Calculated properties

With MACE-MPA-0 (machine-learned potential), we obtain for spinel Mg2SiO4 (shear strain of +1.8% between the [001] and [110] directions) (remark: without LO-TO splitting) a highest-frequency Γ mode without LO–TO splitting of 772 cm-1. Experiment gives unstrained Mg2SiO4 (spinel, Fd-3m) a highest zone-centre phonon of 837 cm⁻¹ (powder, micro-Raman).
With SevenNet-l3i5 (machine-learned potential), we obtain for VFePd3Ni3 (P-4m2, #115) (remark: without LO-TO splitting) a highest-frequency Γ mode without LO–TO splitting of 253 cm-1.
With PBEsol, we obtain for Sc3InGa2N6 (P3m1, #156) (biaxially strained by -2.4% in the (0001) plane) (remark: without LO-TO splitting) a highest-frequency Γ mode without LO–TO splitting of 688 cm-1.
Calculations on cubic perovskite LaAlO3 (+4.5% biaxial strain parallel to (111), zero out-of-plane strain) with PBEsol (remark: without LO-TO splitting) yield a highest-frequency Γ mode without LO–TO splitting of 592 cm-1.
Calculations on 3R-GaSe (biaxially strained by +1% in the (0001) plane) with SevenNet-0+D3(BJ) (machine-learned potential) (remark: without LO-TO splitting) yield a highest-frequency Γ mode without LO–TO splitting of 281 cm-1. Experimentally, unstrained GaSe (γ, R3m) has a highest zone-centre phonon of 307.4 cm⁻¹ (single crystal, 298 K, A1 mode, Raman scattering).
Calculations on wurtzite SiC (biaxially strained by -1.2% in the (10-10) plane) with AM05 (remark: without LO-TO splitting) yield a highest-frequency Γ mode without LO–TO splitting of 858 cm-1. In the lab, unstrained SiC (3C (zinc blende), F-43m) shows a highest zone-centre phonon of 797.5 cm⁻¹ (292 K, FTIR reflectance).
With PBEsol, we obtain for K2PdCl4 (P4/mmm, #123) (+1.5% biaxial strain parallel to (001), zero out-of-plane strain) (remark: without LO-TO splitting) a highest-frequency Γ mode without LO–TO splitting of 333 cm-1. In the lab, unstrained K2PdCl4 (P4/mmm) shows a highest zone-centre phonon of 332 cm⁻¹ (powder, far-infrared spectrum).
With PET-OMat-S (machine-learned potential), we obtain for SbAlPAs (R3m, #160) (remark: without LO-TO splitting) a highest-frequency Γ mode without LO–TO splitting of 434 cm-1.